Simulation summary

| compound | symmetry | case | method | remark | result | measured |
|---|---|---|---|---|---|---|
| ilmenite NaSbO3 | R-3 | - | DFT (PBE) | - | ρ 4.672 g/cm³; mean nearest-neighbour (NN) spacing 2.085 Å; unit cell dimension a 5.399 Å; unit cell dimension c 16.28 Å; average distance from the Na site to its 3 nearest neighbors 2.350 Å | density = 4.95 g/cm³ (brizziite, calculated from X-ray cell), a = 5.33, c = 15.98 Å (E2_2 (ilmenite type)) |
| GeSi4C5 | P3m1 | on the lattice of SnSi4C5 | DFT (PBEsol) | - | mean nearest-neighbour (NN) spacing 1.939 Å; average distance from the Ge site to its 4 nearest neighbors 1.989 Å | - |
| RuNiSi₂ | P2₁, monoclinic | - | MACE-MPA-0 (machine-learned potential) | - | average volume per atom 12 A^3/atom | - |
| wurtzite copper(I) chloride | - | -1% uniaxial strain along [1-100] | PBE+D3(BJ) | - | average volume per atom 19 A^3/atom | unstrained CuCl (P63mc): volume = 21.25 Å³/atom (diffraction) |
| sulfur (S) | P3₁21, trigonal | - | CHGNet 0.3.0+D3(BJ) (machine-learned potential) | - | frequency of the lowest Γ-point optical mode (negative values denote imaginary frequencies) -31.94 cm^-1 | - |
| Hf₂TiVO₈ | P4̄2m, tetragonal | - | DFT (PBEsol) | - | magnetization M 0.1 μ_B/atom | - |
| GdTaO4 | P2/c | - | PBE+U | - | largest local spin magnetic moment μ_spin 6.840 μB | - |
| ordered Ge₀.₂₅Si₀.₇₅O₂ | Immm, orthorhombic | - | WC | - | average electron effective mass 0.42 mₑ | - |
| Ni₃Pt | R3̄m, rhombohedral | - | MACE-MPA-0 (machine-learned potential) | - | formation energy per atom 0.0 eV/atom | - |
| ordered W₀.₈Mo₀.₂ | R3̄m, rhombohedral | +2% biaxial strain in the (0001) plane | DFT (PBE) | - | D(E) averaged from about 0.2 eV below to about 0.2 eV above EF 0.465 states/eV per atom | - |
| ordered MgSn₀.₅Si₀.₅N₂ | I4̄, tetragonal | +3% biaxial strain in the (100) plane, other dimensions held | DFT (PBEsol) | - | computed energy gap 1.8 eV | - |
| ScSbSeTe2 | - | sheet | LAK | doubtful | IP 6.2 eV | - |
| Li₄TaBiV₂O₁₂ | R3, rhombohedral | +0.8% biaxial strain in the (0001) plane | r²SCANh | - | computed energy gap 2.5 eV | - |
| InGaS2 | P-6m2 | at 2 GPa | r²SCAN+D3(BJ)-ATM | - | average volume per atom 23 A^3/atom | - |
| Er₈FeGe₂Sb₄ | I4̄2m, tetragonal | - | DFT (PBE) | - | formation energy per atom -0.6 eV/atom | - |
| gamma′-TiCo₃ | - | at 16 GPa | DFT (PBEsol) | doubtful | magnetization M 0.1 μ_B/atom | - |
| MoReSSe₃ | P3m1, trigonal | - | DFT (LDA) | - | D(E) averaged from about 0.2 eV below to about 0.2 eV above EF 0.546 states/eV per atom | - |
| TiSi₂O₆ | C2, monoclinic | -0.5% biaxial strain in the (100) plane | DFT (PBEsol) | doubtful | average electron effective mass 6.05 mₑ | - |
| ordered W₀.₅Mo₀.₅S₂ | - | free-standing 2D crystal, +1.5% uniaxial strain in its plane, at right angles to a shortest lattice vector, other dimensions held | DFT (r2SCAN) | - | strain-induced change in total energy 2.932 meV/atom; uniaxial stress as force per unit width (positive for tension) 2.110 N/m | - |
| MgSn3O4 | P4mm | - | DFT (r2SCAN) | - | computed minimum direct band gap 2.136 eV | - |
| Al₃P₂As | P3m1, trigonal | +1.5% biaxial strain in the (10-10) plane | WC | - | computed energy gap 1.1 eV | - |
| K4Na4SiGe3As8 | C2 | - | PBEsol+D3 | - | orientationally averaged effective hole mass (harmonic average) 1.331 mₑ | - |
| lithium bismuthate (LiBiO₃) | R3̄c, rhombohedral | at 8 GPa | SevenNet-0 (machine-learned potential) | - | average volume per atom 12 A^3/atom | - |
| Zn2SSe | P3m1 | -1.5% biaxial strain in the (0001) plane | DFT (LDA) | - | static dielectric constant 9 | - |